Calculated properties

Cs₂Au₂TeSe₅ (space group C2, no. 5)
functional: DFT-r2SCAN
orientationally averaged electronic relative permittivity εr,∞: 6.090
directionally averaged long-wavelength refractive index: 2.468

RuNO₂F₆ (space group Cmmm, no. 65)
functional: HSE06+D3(BJ)
bulk modulus: 15 GPa

Sn₅GeC₄ (space group Imm2, no. 44)
functional: DFT (LDA)
atomic volume: 17 Å3/atom

Ti₃Cu (space group Pm3̄n, no. 223)
functional: MACE-MPA-0 (machine-learned potential)
longitudinal sound speed in the polycrystalline material: 5.802 km s⁻¹
transverse sound velocity vt of the polycrystalline aggregate: 3.129 km s⁻¹
Debye temperature from elastic constants: 416.7 K

CsBiIn2Br6 (space group R3)
functional: WC
ΔEf: -1.1 eV atom⁻¹

TiZrSnS₆ (space group Cm, no. 8), +1.6% equibiaxial strain in (001)
functional: DD-RSH-CAM
theoretical Eg (direct): 1.850 eV

chalcopyrite BeSiN2 (space group I-42d)
functional: DFT-r2SCAN
lowest zone-center optical phonon frequency (negative if imaginary): 456.9 cm⁻¹
directionally averaged lattice thermal conductivity κL at room temperature: 177.3 W/mK
κL perpendicular to c at room temperature: 166.6 W/mK
lattice contribution to the c-axis thermal conductivity at room temperature: 198.8 W/mK
mean κ_lat of the monoisotopic crystal at room temperature: 185.6 W/mK

Mo2CP (space group P63/mmc)
functional: MACE-MPA-0 (machine-learned potential)
ΔEf: -0.4 eV atom⁻¹

HfTi₂In (space group Pmmm, no. 47)
functional: DFT-PBEsol
remark: without LO-TO splitting
highest phonon wavenumber at q = 0 (without LO–TO splitting): 219 cm⁻¹

MgZn₂S₂Se (space group I4̄m2, no. 119)
functional: PET-MAD-S 1.6 (machine-learned potential)
lowest zone-center optical phonon frequency (negative if imaginary): 77.14 cm⁻¹
directionally averaged lattice thermal conductivity κL at room temperature: 14.67 W/mK
κL perpendicular to c at room temperature: 16.09 W/mK
mean κ_lat of the monoisotopic crystal at room temperature: 15.26 W/mK

CdPb3Ga4O10 (space group P1)
functional: DFT-PBEsol
G_VRH: 28.30 GPa
VRH Young's modulus: 68.43 GPa
polycrystalline Poisson's ratio ν (Hill average): 0.209
longitudinal sound speed in the polycrystalline material: 3.254 km s⁻¹
transverse sound velocity vt of the polycrystalline aggregate: 1.974 km s⁻¹

CuSbSn (space group P4/nmm, no. 129)
functional: DFT-r2SCAN
crystal density: 7.344 g/cm3
average nearest-neighbor distance ⟨dNN⟩: 2.812 Å
lattice parameter a: 4.590 Å
unit-cell parameter c: 6.525 Å
average of the 4 shortest interatomic distances from the Sb site: 2.803 Å

ZnGa₂GeN₄ (space group I4̄2m, no. 121)
functional: DFT-PBEsol
lowest zone-center optical phonon frequency (negative if imaginary): 176.1 cm⁻¹
directionally averaged lattice thermal conductivity κL at room temperature: 83.72 W/mK
κL perpendicular to c at room temperature: 81.91 W/mK
lattice contribution to the c-axis thermal conductivity at room temperature: 87.34 W/mK
mean κ_lat of the monoisotopic crystal at room temperature: 93.24 W/mK

SrV₂O₆ (space group C2/m, no. 12)
functional: GAM
atomic volume: 17 Å3/atom
measured: SrV2O6 (Pnma): volume = 12.49 Å³/atom (diffraction)

Sc₂RuCu₂ (space group I4/mmm, no. 139)
functional: PET-OMat-S (machine-learned potential)
ΔEf: -0.4 eV atom⁻¹

BaLa3Al8 (space group P3m1)
functional: DFT-PBEsol
lowest zone-center optical phonon frequency (negative if imaginary): 82.69 cm⁻¹
300 K lattice-scattering resistivity in the basal plane: 77.51 μΩ·cm
e-ph resistivity at room temperature (I ∥ c): 66.30 μΩ·cm
electron-phonon coupling constant λ: 0.721
electron MFP at room temperature: 2.705 nm

Cd₂Zn₄S₃Te₃ (space group P3m1, no. 156)
functional: DFT-r2SCAN
remark: without LO-TO splitting
highest phonon wavenumber at q = 0 (without LO–TO splitting): 325 cm⁻¹

Cu2HgSnS2Te2 (space group Fmm2)
functional: DFT-r2SCAN
atomic volume: 26 Å3/atom

KMgRhCl6 (space group P312)
functional: PET-OMAD-S (machine-learned potential)
remark: without LO-TO splitting
highest phonon wavenumber at q = 0 (without LO–TO splitting): 331 cm⁻¹

BaSrTaNbO₇ (space group P1, no. 1)
functional: DFT-PBEsol
remark: doubtful: it relaxed to a cell whose proportions differ from the given one's by over 8%
orientationally averaged electronic relative permittivity εr,∞: 3.422
directionally averaged long-wavelength refractive index: 1.850

Li₂Ga₂SeSTe₂ (space group P1, no. 1)
functional: TASK
theoretical energy gap: 3.1 eV

GeP₂ (space group Pa3̄, no. 205)
functional: HSE12s
theoretical energy gap: 0.0 eV

LaInO₃ (space group P6₃/mmc, no. 194), -1.2% equibiaxial strain in (0001)
functional: DFT-PBEsol
remark: without LO-TO splitting
highest phonon wavenumber at q = 0 (without LO–TO splitting): 612 cm⁻¹

H3SBr (space group R3m), +3% uniaxial strain along [1-100]
functional: r²SCAN+D4
atomic volume: 15 Å3/atom